Calculated properties

Compound & Space group & System & Functional & Atomic volume [Å³ per atom] & experiment \\
\hline
LaPtCd & P-62m & - & r²SCAN & 24 & - \\
K$_{12}$Fe$_{24}$O$_{41}$ & No. 8 & - & r2SCAN+U & 13 & - \\
Ba$_{2}$Sr$_{2}$Fe$_{4}$O$_{11}$ & No. 123 & - & r²SCAN & 13 & - \\
CaAgAs & P-62m & - & GGA-PBE & 22 & volume 21.32 Å³/atom (diffraction) \\
BaZr(BO$_{3}$)$_{2}$ & No. 176 & - & r2SCAN+rVV10 & 13 & BaZr(BO3)2 (R3c): volume 13.07 Å³/atom (diffraction) \\
RaBaTh$_{2}$O$_{6}$ & No. 225 & - & HSE & 19 & - \\
ZrCl$_{3}$ & No. 59 & - & r2SCAN+rVV10 & 26 & ZrCl3 (C2/m): volume 40.84 Å³/atom (diffraction) \\
Ca3Tb7Ga2Si4 & C2 & - & r²SCAN & 26 & - \\
LiFe$_{3}$Cr$_{2}$O$_{8}$ & No. 44 & - & r2SCAN+U & 10 & - \\
GeH$_{4}$ & No. 139 & - & r2SCAN+rVV10 & 9 & - \\
GeV4O10 & P42/mnm & - & r²SCAN & 10 & - \\
RbMnO$_{2}$ & No. 122 & - & r2SCAN+U & 17 & - \\
KPbBiCl$_{6}$ & No. 216 & - & r2SCAN+rVV10 & 37 & - \\
NaBF$_{4}$ & No. 9 & - & GGA-PBE & 22 & NaBF4 (Cmcm): volume 12.11 Å³/atom (diffraction) \\
Rb$_{4}$CuO$_{4}$ & No. 12 & - & r²SCAN & 20 & - \\
SrYCuH6 & I4mm & - & r2SCANh & 10 & - \\
LaO(OH) & No. 4 & - & r2SCAN+rVV10 & 13 & - \\
LaPt$_{2}$Sn & No. 194 & - & GGA-PBE & 22 & - \\
ThMnCoAs$_{2}$ & No. 139 & - & r²SCAN & 18 & - \\
YFe2Ni2 & I4/mmm & - & GGA-PBE & 15 & - \\
Rb$_{2}$CoFeO$_{4}$ & No. 5 & - & r2SCAN+U & 16 & - \\
tetragonal BaSnF4 & - & - & r²SCAN & 17 & - \\
MgCoSi & P4122 & no spin & r²SCAN & 13 & - \\
TlSe-type KInS2 & I4/mcm & - & r²SCAN & 26 & KInS2 (C2/c): volume 27.91 Å³/atom (diffraction) \\
CsTi$_{2}$Cl$_{9}$ & No. 160 & spin-unpolarized & GGA-PBE & 38 & - \\
PtZrSe$_{2}$S$_{2}$ & No. 166 & - & r2SCAN+D4 & 23 & - \\
Li$_{2}$Ni$_{2}$TiO$_{5}$ & No. 8 & - & r2SCAN+U & 9 & - \\
Sr$_{2}$VMoO$_{6}$ & No. 14 & - & r2SCAN+U & 12 & - \\
YPtSi & No. 62 & - & r²SCAN & 19 & - \\
CsLiWO$_{4}$ & No. 82 & - & r2SCAN+rVV10 & 20 & - \\
CoF$_{2}$ & No. 164 & - & r²SCAN & 11 & CoF2 (P42/mnm): volume 11.69 Å³/atom (diffraction) \\
SrMg$_{3}$GeN$_{4}$ & No. 8 & - & r²SCAN & 13 & - \\